Computed values

Crystal; Symmetry; System; Method; Remark; Cell volume per atom [Å³/atom]; expt.
orthorhombic Ga1 Ni2 Y2; Immm; +0.75% biaxial strain in the (001) plane; HSE06; -; 19; -
ScB3As4; P-4m2; -; PET-MAD-S 1.6 (machine-learned potential); -; 16; -
Ti2PdCoZn2In2; P-4m2; -; PBEsol; -; 15; -
Co2NiAl; P4/mmm; -; LDA; -; 11; -
tetragonal O5 Ru1 W1; I4mm; -; r²SCAN; doubtful; 17; -
orthorhombic As1 In3 P1 Sb1; Imm2; -; optB88-vdW; -; 31; -
rhombohedral Cd3 Mg2 S3 Se2; R3m; -; PET-MAD-S 1.6+D3(BJ) (machine-learned potential); -; 25; -
orthorhombic Si1 Sr1; Pnma; -; PBEsol; -; 27; Si1 Sr1 (Cmcm): volume = 27.64 Å³/atom (diffraction)
tetragonal Be1 S2 Zn1; I-42d; -; PET-OMAD-S (machine-learned potential); -; 16; -
rhombohedral Ge8 Li1 Mg3; R-3m; -; AM05; -; 20; -
tetragonal Ga4 Lu1 Ti2; I4/mmm; -; vdW-DF2; -; 19; -
stannite-type Ag2ZnSnS4; -; -; N12-SX; -; 23; -
Ta2GaC MAX phase; P63/mmc; -; MACE-MPA-0 (machine-learned potential); -; 14; -
triclinic Cd1 Hg5 S2 Se4; P1; +1% biaxial strain in the (001) plane; r²SCAN; -; 28; -
tetragonal As2 Ga4 P1 Sb1; I-4; -2% uniaxial strain along [110]; HSE06; -; 23; -
monoclinic Ag2 Ge1 S2 Se2 Zn1; C2; -; LDA; -; 22; -